compound & space group & case & theory & formation energy per atom [eV per atom] & measured \\
\hline
PtS$_{0.743}$Se$_{1.257}$ & P-3m1, No. 164 & randomly mixed alloy & r²SCAN+rVV10 & -0.4 & - \\
Nb$_{0.143}$Sn$_{0.857}$Se$_2$ & P-3m1, No. 164 & randomly mixed alloy & r²SCAN+rVV10 & -0.5 & - \\
Ba$_2$Sn$_{0.389}$Zr$_{0.611}$O$_4$ & I4/mmm, No. 139 & randomly mixed alloy & r2SCAN meta-GGA & -3.1 & - \\
Sr$_2$B$_2$O$_5$ & P2$_1$/c, No. 14 & - & r2SCAN meta-GGA & -3.0 & - \\
monoclinic WO$_3$ & P2$_1$/c, No. 14 & - & r2SCAN meta-GGA & -2.3 & formation enthalpy = -201.45 kcal/mol (298 K, yellow form) \\
Ti$_{0.5}$Ta$_{1.5}$GaC & P6$_3$/mmc, No. 194 & randomly mixed alloy & r2SCAN meta-GGA & -0.7 & - \\
ZnCuCa$_2$ & R3m, No. 160 & - & r²SCAN+rVV10 & -0.1 & - \\
Gd$_{0.5}$Lu$_{0.5}$TaO$_4$ & P2/c, No. 13 & randomly mixed alloy & r2SCAN meta-GGA & -3.5 & - \\
WCu$_2$O$_4$ & P-1, No. 2 & - & r2SCAN meta-GGA & -1.5 & - \\
TiSrO$_3$ & R-3c, No. 167 & - & r2SCAN meta-GGA & -3.5 & TiSrO3 (Pm-3m): formation enthalpy = -1671 kJ/mol (298 K, Kubaschewski's thermochemical tables) \\
InAgP$_2$O$_7$ & P2$_1$/c, No. 14 & - & r2SCAN meta-GGA & -2.0 & - \\
Lu$_{1.792}$Sc$_{0.208}$O$_3$ & Ia-3, No. 206 & randomly mixed alloy & r2SCAN meta-GGA & -3.9 & - \\
WN & Cm, No. 8 & - & r2SCAN meta-GGA & -0.5 & WN (δ, WC-type, P-6m2): formation enthalpy = -24.5 kJ/mol (298 K) \\
LaPt$_{0.75}$Cu$_{0.25}$Ge$_2$ & Cmcm, No. 63 & randomly mixed alloy & r2SCAN meta-GGA & -0.9 & - \\
WNb$_2$S$_6$ & C2/m, No. 12 & - & r²SCAN+rVV10 & -1.0 & - \\
MgTi0.625Ge0.375O3 & R-3 & random alloy & r2SCAN meta-GGA & -2.9 & - \\
Cr$_{1.5}$Fe$_{0.5}$O$_3$ & R-3c, No. 167 & randomly mixed alloy & r²SCAN+U & -2.2 & - \\
ZrTaS4 & C2/m & - & r²SCAN+rVV10 & -1.5 & - \\
Ba$_4$Se$_3$ & R-3m, No. 166 & - & r²SCAN+rVV10 & -2.0 & - \\
rhombohedral CeCu2Cl6 & #146 & - & r²SCAN+rVV10 & -1.6 & - \\
W$_{0.639}$Mo$_{0.361}$Se$_2$ & P6$_3$/mmc, No. 194 & randomly mixed alloy & r²SCAN+rVV10 & -0.7 & - \\
SrSn$_{0.125}$Zr$_{0.875}$O$_3$ & Pnma, No. 62 & randomly mixed alloy & r2SCAN meta-GGA & -3.5 & - \\
Ga2Te5 & I4/m & - & r²SCAN+rVV10 & -0.3 & - \\
Ca$_{0.267}$Sc$_{0.733}$S & Fm-3m, No. 225 & randomly mixed alloy & r2SCAN meta-GGA & -2.2 & - \\